Simulation summary

## BaLiAs (P-6m2), pressure: 1.5 GPa
DFT (PBEsol) results
volume: 25.5 A^3/atom

## NaCl-type SrS
DFT (PBEsol) results
cell length a: 5.978 Å
volumetric mass density: 3.722 g cm⁻³
mean NN distance: 2.989 Å
average distance from S to its 6 nearest neighbors: 2.989 Å
measured: a = 6.02 Å, density = 3.7 g/cm³ (cubic, 288 K)

## zinc-blende BeSe
HSE06@PBE results
computed direct band gap: 5.495 eV
measured: smallest direct gap = 5.5 eV (zincblende, direct gap at zone centre)

## sphalerite-type CdTe, pressure: 2 GPa
r²SCAN+D4 results
volume: 33.3 A^3/atom
measured: CdTe (F-43m) at ambient pressure: volume = 34.01 Å³/atom (diffraction)

## TiHf2CN2 (P-3m1)
DFT (LDA) results
density of states N(E) averaged over approximately EF ± 0.2 eV: 0.326 states/eV per atom

## ScInN2 (R3m)
PBEsol on HSE06 bands+SOC results
electron mobility averaged over all directions at 300 K: 761.1 cm2/V·s
μe,ab (300 K): 827.7 cm2/V·s
electron mobility μe in the c direction at 300 K: 627.9 cm2/V·s
average electron mobility in the strained plane at 300 K: 827.7 cm2/V·s
out-of-plane electron mobility at 300 K under in-plane strain: 627.9 cm2/V·s
direction-averaged hole drift mobility at 300 K: 25.25 cm2/V·s

## GaLiO2 (I41/amd)
PET-OMat-S (machine-learned potential) results
volume: 9.0 A^3/atom
measured: GaLiO2 (Pna21): volume = 10.75 Å³/atom (diffraction)

## Ba2NH (R-3m), +0.5% biaxial strain in the (0001) plane
DFT (PBEsol) results
Hill-averaged shear modulus GH: 21.20 GPa
modulus of elasticity (Hill average): 53.15 GPa
elastic constant C11: 73.86 GPa
elastic constant C12: 24.04 GPa
elastic constant C13: 19.68 GPa